Crystal  Symmetry  Method  Atomic volume [Å³/atom]  experiment
Nb2MoPd2  I4/mmm  r²SCAN  16.2  -
InI2F  P6_3/mmc  r2SCAN+rVV10  30.9  -
LiMgAgSn  F-43m  r²SCAN  18.7  -
YRh2  Fd-3m  r²SCAN  17.6  volume 17.29 Å³/atom (diffraction)
Th6Si5Te3  R-3m  r²SCAN  26.7  -
Sr19Sn5Te24  Pm  r2SCAN+rVV10  36.3  -
Rb2S3  Cmc2_1  r2SCAN+rVV10  29.4  volume 30.28 Å³/atom (diffraction)
LaBi3S6  P2_1/m  r2SCAN+rVV10  25.1  -
Cs5(N3)Cl4  P4/mmm  r2SCAN+rVV10  30.1  -
AcMgSnH  P4/nmm  r2SCAN+rVV10  22.7  -
TlGeH  P-3m1  r2SCAN+rVV10  22.7  -
Na2BeCl4  Pmn2_1  r²SCAN  26.9  -
Rb2HfPdAs2  P-4m2  r2SCAN+rVV10  26.5  -
BrF3  P2_12_12_1  r2SCAN+D4  15.8  BrF3 (Cmc21): volume 16.07 Å³/atom (diffraction)
NaAsS2  Cc  rev-vdW-DF2  23.1  NaAsS2 (P21/c): volume 23.13 Å³/atom (diffraction)
La2Ge2S  R-3m  r2SCAN+rVV10  24.5  -
TiHO  Pmmn  rev-vdW-DF2  10.6  -
CsLuCdTe3  Cmcm  r²SCAN  37.5  volume 36.40 Å³/atom (293 K, diffraction)
ordered Sn0.5Ge0.5I2  P2_1  HSE06+D3  37.4  -
Ac2CdO4  I4/mmm  r²SCAN  17.0  -
NaNbSi2O7·3H2O  P1  r²SCAN  9.7  -
NaTl2Bi  Fm-3m  r²SCAN  30.4  -
Mg6PdGa2  P-62m  GGA-PBEsol  18.9  -
Mg2CoMoO6  R3  r2SCAN+U  10.5  -
MnPt5As  P4/mmm  r²SCAN  15.8  -
TlSeCl  P2  r2SCAN+rVV10  28.3  -
Cs2Ag3BH4  P3m1  r2SCAN+rVV10  21.7  -
HfAl5  Cmmm  r²SCAN  16.7  -
ThB6  Pm-3m  r²SCAN  9.9  volume 9.94 Å³/atom (diffraction)
half-Heusler MnCoSb  F-43m  r2SCAN+rVV10  16.4  -
ZrGeO4  P2/c  r²SCAN  10.4  ZrGeO4 (I41/a): volume 10.41 Å³/atom (diffraction)
BaGe2As2  P4_2mc  r2SCAN+rVV10  26.5  volume 26.26 Å³/atom (diffraction)